Simulation summary

Formula & Symmetry & Case & Method & Remark & Result & experiment \\
\hline
InAlO3 (indium aluminum oxide) & R32 & neutral In_Al center, 40-site supercell, all Δμ = 0 relative to the elemental phases & SevenNet-0 (machine-learned potential) & - & formation energy E_f 3.70 eV & - \\
cubic Mg2Ge & - & neutral V_Ge center, magnesium-rich, 24 atoms/cell & PBE & doubtful: it includes the strain energy of another functional's geometry & formation energy E_f 1.42 eV & - \\
In3NPAs(010) surface & Cm & film thickness 4.0 Å & PBE & - & conduction band minimum below the vacuum level 3.76 eV & - \\
intermetallic Ni2Ga3(0001) surface & P-3m1 & film thickness 14.8 Å & SevenNet-0 (machine-learned potential) & - & γ_surf 1.06 J/m^2 & - \\
Si2CGe(100) surface & Pmn21 & film thickness 11.7 Å & LDA & - & density of states within about 0.2 eV of the Fermi energy 0.106 states/eV per atom & - \\
intermetallic CoNiAl2(110) surface & P4/mmm & film thickness 6.1 Å & LDA & - & density of states within about 0.2 eV of the Fermi energy 0.651 states/eV per atom; maximum site-projected spin moment 0.000 Bohr magnetons & - \\
ZrGeSi4N8 & P1 & - & GFN1-xTB (tight binding) & - & harmonic mean of the directional hole effective masses 2.311 m_0; G_H 43.01 GPa; E_VRH 118.4 GPa; highest Gamma-point phonon wavenumber of the calculated cell 888.5 cm⁻¹; mixing enthalpy with respect to Cc GeSi2N4 and Cc ZrSi2N4 -201.3 meV atom⁻¹ & - \\
intermetallic PtAgCuZn(110) surface & Pmm2 & film thickness 4.5 Å & PET-MAD-S 1.6 (machine-learned potential) & - & γ_surf 1.14 J/m^2 & - \\
3R-NbS2 & R3m & 2D sheet, number of layers: 1 & PBE+D3(BJ) & - & formation energy per atom -1.06 eV/atom & - \\
gray antimony (Sb) & - & (0001) slab, film thickness 7.4 Å & PBE+D4 & - & density of states within about 0.2 eV of the Fermi energy 0.072 states/eV per atom & - \\
moganite (SiO2) & C2/c & - & LDA & - & volume 11.5 Å³ per atom & volume 12.67 Å³/atom (298 K, diffraction) \\
Cs2SnI6 & Fm-3m & (111) surface, 20.0 Å film & PBEsol & - & γ_surf 0.06 J/m^2 & - \\